Calculated properties

[r2SCAN] Li4Sb2S7 [C2]: calculated energy band gap = 2.29 eV
[r2SCAN+D4] C2N2Cl2 [R-3m]: crystal density = 1.75 g cm⁻³, formation energy with respect to competing phases = 555 meV/atom
[r2SCAN] Au4Mn [I4/m]: K_0 = 142 GPa
[PBE] ZrSiSb [P4/nmm]: K_0 = 107 GPa
[r2SCAN] TiLi2SiO5 [P4/nmm]: E_f = -2.95 eV/atom
[DD-r2SCANH with spin-orbit coupling] BiPbO2Br [Cmcm]: calculated energy band gap = 3.12 eV; vs observed: BiPbO2Br (alloy, I4/mmm): band gap 2.3 eV (absorption edge in diffuse reflectance at ambient pressure)
[r2SCAN] TiPbNa2O4 [Cm]: net magnetization = 0.00 μ_B/atom
[r2SCAN+rVV10] TlSbF4 [Cmc2_1]: calculated energy band gap = 4.36 eV
[r2SCAN+U fit to orders] PdMnF4 [Pmn2_1]: spin-wave speed c from a spin model fitted to the energies of magnetic orderings = 9.2 km s⁻¹, molecular-field Néel point (fit to ordered spin states) = 339 K
[r2SCAN] LiSr2Be2AlO6 [P-3m1]: V/N = 10.8 Å3/atom
[PBEsol] Cu9Li5S9 [P3m1]: E_f = -0.57 eV/atom
[r2SCAN] ScTaCo4Sn2 [P4/mmm]: V/N = 14.6 Å3/atom
[r2SCAN+rVV10] La2Au [Pnma]: net magnetization = 0.00 μ_B/atom
[r2SCAN] MoLa2O6 [C2/c]: V/N = 13.6 Å3/atom; vs observed: MoLa2O6 (I-42m): volume 14.85 Å³/atom (diffraction)
[r2SCAN with independent particles and HSE06's gap, at 589 nm] LaLiB2O5 [C222_1], gap: HSE06, wavelength: 589, thickness: 500: refractive index at a wavelength of 589 nm = 1.74, optical birefringence at 589 nm = 0.040
[HSEsol] Ga2CuNaTe4 [I-4]: E_f = -0.49 eV/atom